* Tl2MgZnF6 in P4/mmm: hybrid DFT (HSE06) calculated smallest valence-to-conduction band separation at the same k-point 5.06 eV
* Ba$_{2}$OTe in P4/nmm, tetragonal: hybrid DFT (HSE06) calculated smallest valence-to-conduction band separation at the same k-point 2.64 eV [experiment: band gap 2.93 eV (single crystal, optical absorption edge)]
* NaCaBi in P4/nmm, tetragonal: hybrid DFT (HSE06) calculated smallest valence-to-conduction band separation at the same k-point 0.73 eV, calculated fundamental gap including spin–orbit effects 0.17 eV
* phospham in C2, monoclinic: DFT-PBE calculated smallest valence-to-conduction band separation at the same k-point 4.23 eV
* Na$_{2}$Be$_{2}$AsP in Pmma, orthorhombic: HSEsol calculated smallest valence-to-conduction band separation at the same k-point 2.11 eV, ρ$_{calc}$ 2.91 g/cm³, ΔE vs. competing phases 5 meV atom⁻¹
* Cs$_{2}$In$_{3}$Br$_{9}$ in P$\bar{3}$m1, trigonal: hybrid DFT (HSE06) calculated smallest valence-to-conduction band separation at the same k-point 2.05 eV
* double perovskite Ca2MnWO6: r²SCAN+U calculated smallest valence-to-conduction band separation at the same k-point 2.27 eV
* Mg5B6O14 in P-1: PBE0 calculated smallest valence-to-conduction band separation at the same k-point 7.87 eV, ρ$_{calc}$ 2.81 g/cm³, ΔE vs. competing phases 23 meV atom⁻¹
* Li$_{3}$B$_{2}$O$_{4}$F in P2$_{1}$, monoclinic: hybrid DFT (HSE06) calculated smallest valence-to-conduction band separation at the same k-point 7.48 eV
* Li$_{6}$BeO$_{4}$ in P4$_{2}$/nmc, tetragonal: hybrid DFT (HSE06) calculated smallest valence-to-conduction band separation at the same k-point 7.15 eV
* tungsten trioxide in P6$_{3}$, hexagonal: hybrid DFT (HSE06) calculated smallest valence-to-conduction band separation at the same k-point 3.81 eV [experiment: WO3 (P21/c): smallest direct gap 3.5 eV (direct optical gap, photoelectrochemical)]
* barium metatantalate in Fm$\bar{3}$m, cubic: DFT (r2SCAN) calculated smallest valence-to-conduction band separation at the same k-point 2.49 eV [experiment: BaTa2O6 (tetragonal, P4/mbm): band gap 3.8 eV]
* Zn$_{3}$Hf$_{4}$O$_{9}$F$_{4}$ in R3, rhombohedral: hybrid DFT (HSE06) calculated smallest valence-to-conduction band separation at the same k-point 5.40 eV, ρ$_{calc}$ 7.96 g/cm³, ΔE vs. competing phases 74 meV atom⁻¹
* CsNiS2 in Immm: r²SCAN+rVV10 calculated smallest valence-to-conduction band separation at the same k-point 0.54 eV
* TbBi$_{2}$O$_{4}$I in P4/mmm, tetragonal: hybrid DFT (HSE06) (remark: 4f levels left out) calculated smallest valence-to-conduction band separation at the same k-point 2.75 eV
* Co(AsF6)F2 in P-1: r²SCAN+U calculated smallest valence-to-conduction band separation at the same k-point 2.73 eV
* Cd$_{2}$AuI$_{7}$ in I2$_{1}$2$_{1}$2$_{1}$, orthorhombic: DFT-PBE calculated smallest valence-to-conduction band separation at the same k-point 2.06 eV
* boron thiophosphate in P$\bar{4}$3n, cubic: r²SCANh calculated smallest valence-to-conduction band separation at the same k-point 3.98 eV, ρ$_{calc}$ 2.02 g/cm³, ΔE vs. competing phases 36 meV atom⁻¹ [experiment: BPS4 (alloy, Ibam): band gap 3.3 eV (UV-vis-NIR spectroscopy); BPS4 (α, orthorhombic, I222): density 2.12 g/cm³ (calculated from measured lattice parameters, X-ray)]
* Bi5Al3Br12 in R32: r²SCAN+D4 calculated smallest valence-to-conduction band separation at the same k-point 1.67 eV
* Rb$_{9}$Mn$_{2}$Sb$_{2}$Cl$_{7}$ in I4/mmm, tetragonal: r²SCAN+rVV10 calculated smallest valence-to-conduction band separation at the same k-point 0.97 eV
* YScO3 in Pnma: hybrid DFT (HSE06) calculated smallest valence-to-conduction band separation at the same k-point 6.37 eV, ρ$_{calc}$ 4.95 g/cm³, ΔE vs. competing phases 30 meV atom⁻¹ [experiment: density 4.931 g/cm³ (perovskite, from unit-cell volume)]
* RbGaH$_{2}$ in I4$_{1}$/amd, tetragonal: hybrid DFT (HSE06) calculated smallest valence-to-conduction band separation at the same k-point 0.93 eV
* Rb$_{2}$SiTe$_{3}$ in C2/m, monoclinic: hybrid DFT (HSE06) calculated smallest valence-to-conduction band separation at the same k-point 1.75 eV
* LiAgIn$_{2}$Te$_{4}$ in P222$_{1}$, orthorhombic: hybrid DFT (HSE06) calculated smallest valence-to-conduction band separation at the same k-point 1.57 eV
* Ca$_{2}$NiUO$_{6}$ in R3, rhombohedral: r²SCAN+U calculated smallest valence-to-conduction band separation at the same k-point 1.76 eV
* Rb$_{2}$K$_{2}$PtSe$_{5}$ in Pmma, orthorhombic: hybrid DFT (HSE06) calculated smallest valence-to-conduction band separation at the same k-point 1.98 eV
* CsBiS$_{2}$ in P2$_{1}$/c, monoclinic: hybrid DFT (HSE06) calculated smallest valence-to-conduction band separation at the same k-point 2.74 eV [experiment: band gap 1.43 eV (β, CsSbS2 type)]
* CrMoO$_{4}$ in Cmmm, orthorhombic: hybrid DFT (HSE06) calculated smallest valence-to-conduction band separation at the same k-point 1.81 eV, ρ$_{calc}$ 5.69 g/cm³
* K$_{2}$PdP$_{2}$ in Cmcm, orthorhombic: hybrid DFT (HSE06) calculated smallest valence-to-conduction band separation at the same k-point 1.88 eV
* Ruddlesden-Popper Ba$_{2}$ZrO$_{4}$ in I4/mmm, tetragonal: r²SCANh calculated smallest valence-to-conduction band separation at the same k-point 4.64 eV, ρ$_{calc}$ 6.05 g/cm³, ΔE vs. competing phases -9 meV atom⁻¹
* KMgI$_{3}$ in P6$_{3}$/mmc, hexagonal: hybrid DFT (HSE06) calculated smallest valence-to-conduction band separation at the same k-point 3.80 eV
* KMn$_{4}$AsS$_{3}$ in I4mm, tetragonal: hybrid DFT (HSE06) calculated smallest valence-to-conduction band separation at the same k-point 0.94 eV